DFT results

We ran SevenNet-0 (machine-learned potential) on Ni2CoPd (P-6m2, hexagonal) and found that its atomic volume is 12.2 Å³/atom.

When ordered Si0.5Ge0.5 (P3m1, trigonal) is calculated with DFT (r2SCAN), the atomic volume is 21.4 Å³/atom.

We ran DFT (r2SCAN) on Sb2O3 (P42/mcm, tetragonal) and found that its atomic volume is 14.6 Å³/atom. As measured, Sb2O3 (Fd-3m) has a volume of 17.10 Å³/atom (diffraction).

When InTe (R3m) is calculated with PBE+D3(BJ), the atomic volume is 34.7 Å³/atom. Experiment gives InTe (Fm-3m) a volume of 29.22 Å³/atom (diffraction).

We ran DFT-PBE on Pb2Pd3Ge (R-3m, rhombohedral) and found that its atomic volume is 19.7 Å³/atom.

When GeSiO4 (P-421m) (+2% biaxial strain in the (001) plane) is calculated with rigid-ion Morse (force field), the atomic volume is 9.1 Å³/atom.

When ordered W0.5Mo0.5Ge0.5Si1.5 (P4mm, tetragonal) (-1% biaxial strain in the (001) plane) is calculated with DFT (LDA), the atomic volume is 13.3 Å³/atom.

When ZrNCl (R-3m) (-3% biaxial strain in the (0001) plane) is calculated with r2SCAN+D3(BJ), the atomic volume is 16.6 Å³/atom. In the lab, unstrained ZrNCl (R-3m) shows a volume of 17.29 Å³/atom (diffraction).

We ran PET-MAD-S 1.6 (machine-learned potential) on SnSi11 (C222) (-1.5% biaxial strain in the (001) plane) and found that its atomic volume is 16.1 Å³/atom.

When NaNCO (R3m, rhombohedral) is calculated with DFT (r2SCAN), the atomic volume is 13.9 Å³/atom. Experiment gives it a volume of 13.93 Å³/atom (diffraction).

When CoNi3Ge2Si2 (Pm, monoclinic) (+1.5% uniaxial strain along [001]) is calculated with PET-OMat-S (machine-learned potential), the atomic volume is 12.8 Å³/atom.

When Cu9In2Sn (P-3m1, trigonal) is calculated with DFT-PBEsol, the atomic volume is 13.7 Å³/atom.

We ran DFT (LDA) on TaNbO5 (Pmn21, orthorhombic) (+1% uniaxial strain along [010]) and found that its atomic volume is 13.7 Å³/atom.

We ran DFT (LDA) on CuBiPCl (P3m1, trigonal) and found that its atomic volume is 24.6 Å³/atom.

We ran DFT (r2SCAN) on zinc-blende HgS and found that its atomic volume is 26.3 Å³/atom. Experiment gives HgS (F-43m) a volume of 25.05 Å³/atom (diffraction).

When BiNbSi2 (P63mc, hexagonal) is calculated with PBE+D3(BJ), the atomic volume is 25.6 Å³/atom.

When Li3Al2 (R-3m, rhombohedral) (+3% biaxial strain in the (0001) plane) is calculated with PET-MAD-S 1.6 (machine-learned potential), the atomic volume is 17.3 Å³/atom.

We ran DFT (r2SCAN) on NbTi3Si4 (Pmmm, orthorhombic) and found that its atomic volume is 14.8 Å³/atom.

We ran MACE-MPA-0 (machine-learned potential) on cubic perovskite RbCaCl3 and found that its atomic volume is 32.0 Å³/atom.

When ordered CdSe0.2Te0.8 (R3m, rhombohedral) is calculated with PBE+D3, the atomic volume is 33.7 Å³/atom.

When Sr2MnCoO6 (P4/mmm, tetragonal) is calculated with PET-OMat-S (machine-learned potential), the atomic volume is 11.6 Å³/atom.

We ran DFT-PBEsol on tetragonal Ruddlesden-Popper Sr3Hf2O7 (I4/mmm) (at 1.5 GPa) and found that its atomic volume is 14.3 Å³/atom.

When 2H-CuGaO2 (P63/mmc, hexagonal) (-0.8% biaxial strain in the (0001) plane) is calculated with AM05, the atomic volume is 10.9 Å³/atom. Measurements on unstrained CuGaO2 (R-3m) find a volume of 11.32 Å³/atom (diffraction).

When GaScO3 (R3c, rhombohedral) is calculated with DFT-PBE, the atomic volume is 11.0 Å³/atom.

We ran DFT (LDA) on PbZrO2Se (P4/mmm) (at 15 GPa) and found that its atomic volume is 16.1 Å³/atom.

We ran DFT-PBE on CsCl-type TiCu (started as P4/mmm) and found that its atomic volume is 14.7 Å³/atom. Experiment gives TiCu (P4/mmm) a volume of 14.08 Å³/atom (diffraction).

We ran DFT-PBEsol on Sn3Ge3Si2 (P3m1) (+1% biaxial strain in the (11-20) plane) and found that its atomic volume is 26.6 Å³/atom.

We ran DFT-PBEsol on Zr3CN (R-3, rhombohedral) (-0.8% uniaxial strain along [0001]) and found that its atomic volume is 14.5 Å³/atom.

We ran MACE-MPA-0 (machine-learned potential) on wurtzite GaAs (-2% biaxial strain in the (10-10) plane) and found that its atomic volume is 23.1 Å³/atom. Measurements on unstrained GaAs (F-43m) find a volume of 22.59 Å³/atom (diffraction).

We ran DFT-PBE on In3AsSb2 (P3m1) and found that its atomic volume is 34.2 Å³/atom.

We ran MACE-MPA-0 (machine-learned potential) on TiAl3O6 (R3) and found that its atomic volume is 9.2 Å³/atom.

We ran PET-OMat-S (machine-learned potential) on Li2Br3 (R-3c, rhombohedral) (at 2 GPa) and found that its atomic volume is 22.1 Å³/atom.